| formula | symmetry | case | experimental value | theory | remark | result |
|---|---|---|---|---|---|---|
| Sn2CrTe2F2 | P-4m2 | +4.5% biaxial strain in the (001) plane | - | DFT-PBEsol | not the ground state | density of electronic states g(E) within roughly 0.4 eV on either side of the Fermi level 0.591 states/eV per atom; max. atomic spin moment ms 3.295 Bohr magnetons; energy relative to the unstrained structure 13.94 meV/atom; average of the two in-plane principal stresses (tension taken as positive) 1.672 GPa |
| BAl6P6Sb | R3m | - | - | DFT-HSE06 | - | calculated band gap Eg 0.0 eV |
| GaCu2Y2 | Cmmm | - | - | DFT-r2SCAN | - | enthalpy of formation -0.4 eV/atom |
| V4Ta3Hf | Cmmm | - | - | DFT-r2SCAN | - | density of electronic states g(E) within roughly 0.2 eV on either side of the Fermi level 1.730 states/eV per atom |
| Zn2Pt3Mg3 | Immm | under biaxial strain of +0.5% in the (001) plane | - | DFT-r2SCAN | - | longest Mg bond length in the first coordination shell 2.908 Å; εzz (z normal to the (001) plane) -0.535 % |
| Cs2HfF6 | Fm-3m | - | - | DFT-PBEsol | - | CBM effective mass 0.49 m_0 |
| ZrTiCo2 | Fm-3m | - | - | DFT-PBEsol | - | total magnetic moment per atom 0.3 Bohr magnetons per atom |
| Al2Ru | I4/mmm | - | - | PBEsol+DMFT | - | maximum long-time d-shell magnetic moment in the paramagnetic phase 0.043 Bohr magnetons; largest instantaneous d-electron local moment 1.383 Bohr magnetons; effective mass enhancement 1.091 |
| Ti5C4N | Immm | under biaxial strain of +0.75% in the (010) plane | - | GFN1-xTB (tight binding) | - | atomic volume 10 Å^3/atom |
| HfBaSe3 | Amm2 | - | - | PET-MAD-S 1.6 (machine-learned potential) | without LO-TO splitting | maximum zone-center phonon frequency (no LO-TO splitting) 206 cm⁻¹ |
| rubidium lead trichloride | R-3c | - | - | r2SCAN+SOC | - | CBM effective mass 0.33 m_0 |
| TaHfTeSSe2 | C2/m | - | - | r2SCAN+D3(BJ) | - | atomic volume 25 Å^3/atom |
| BiSn3Ag4Ba2 | P-4m2 | - | - | LAK | - | density of electronic states g(E) within roughly 0.2 eV on either side of the Fermi level 0.437 states/eV per atom |
| Ni3Mn3Li5Mg | Imm2 | - | - | DFT-PBEsol | - | volumetric mass density 4.309 g/cm^3; mean nearest-neighbour (NN) spacing 2.487 Å; lattice constant a 4.418 Å; b 13.28 Å; unit-cell parameter c 5.255 Å; mean bond length between the Li site and its 14 nearest neighbours 2.737 Å |
| Al2HgAgO4 | P-6m2 | same cell size and shape as AgAuAl2O4 | - | DFT-HSE06 | - | calculated band gap Eg 0.0 eV |
| C10H6O6 | C2/c | pressurized to 3 GPa | - | r2SCAN+rVV10 | - | calculated lowest direct bandgap 2.316 eV |
| Mg2CaBN3 | I4/mmm | - | - | DFT-PBEsol | - | C13 65.64 GPa; C33 163.2 GPa; C44 23.50 GPa; Hill-averaged Poisson ratio 0.326; polycrystalline P-wave velocity 7.522 km/s; vt (polycrystal) 3.823 km/s |
| chalcopyrite AgGaSe2 | I-42d | - | band gap = 1.83 eV | rMGGAC | doubtful: the run may have ended in a false, metastable or unconverged electronic or spin state | calculated band gap Eg 1.8 eV |
| AuBaP | I-4m2 | - | - | DFT-r2SCAN | - | atomic volume 26 Å^3/atom |
| double perovskite La2MgGeO6 | - | -3% (0001) biaxial strain, out-of-plane dimension fixed | - | DFT-HSE06 | - | mean nearest-neighbour (NN) spacing 1.979 Å; minimum first-shell distance around La 2.401 Å; longest La bond length in the first coordination shell 2.401 Å |
| K2CdCl4 | C2/m | - | - | DFT (LDA) | - | calculated band gap Eg 3.4 eV |
| YGe2 | I41/amd | - | - | PET-OMat-S (machine-learned potential) | - | bulk elastic modulus 66 GPa |
| Pt2NiZn | Pmmm | spins alternating (001) planes | - | DFT-r2SCAN | - | calculated band gap Eg 0.0 eV |
| Co3CuNi4 | Cm | - | - | DFT-r2SCAN | - | minimum first-shell distance around Co 2.397 Å; longest Co bond length in the first coordination shell 2.513 Å |
| NbCrN | P4/nmm | +1.6% biaxial strain in the (100) plane, other dimensions held | - | DFT (LDA) | - | calculated band gap Eg 0.0 eV |
| W5Nb4 | I4/mmm | uniaxial strain ε = +2.4% along [110] | - | DFT-r2SCAN | - | lattice constant a 9.735 Å; unit-cell parameter c 3.195 Å; volumetric mass density 14.17 g/cm^3; mean nearest-neighbour (NN) spacing 2.739 Å; minimum first-shell distance around Nb 2.730 Å; longest Nb bond length in the first coordination shell 3.357 Å |
| Mg2GeTe4 | I-42m | - | - | SevenNet-l3i5+D3(BJ) (machine-learned potential) | doubtful: it relaxed to a cell whose proportions differ from the given one's by over 8% | C44 16.52 GPa; Hill-averaged Poisson ratio 0.344; polycrystalline P-wave velocity 2.837 km/s; vt (polycrystal) 1.384 km/s; ΘD (elastic) 144.1 K |
| CdRh6Ir | P4/mmm | - | - | DFT-PBEsol | - | atomic volume 14 Å^3/atom |
| Mo6Ta5Nb | Immm | pressurized to 6 GPa | - | BEEF-vdW | - | density of electronic states g(E) within roughly 0.4 eV on either side of the Fermi level 0.720 states/eV per atom |
| Au4Nb | I4/m | - | - | PET-OMat-S (machine-learned potential) | - | wavenumber of the lowest-lying optical phonon at the Brillouin zone centre (negative if imaginary) 69.23 cm⁻¹ |
| titania | P6222 | starting from the P6222 structure | TiO2 (phase not stated): formation enthalpy = -944.7 kJ/mol, or -3.264 eV/atom (298 K) | DFT-PBEsol | - | enthalpy of formation -3.0 eV/atom |
| VLiCs2I6 | P-3m1 | uniaxial strain ε = +3% along [0001] | - | LAK | - | density of electronic states g(E) within roughly 0.2 eV on either side of the Fermi level 0.713 states/eV per atom; near-EF spin polarization 99.73 %; max. atomic spin moment ms 2.067 Bohr magnetons |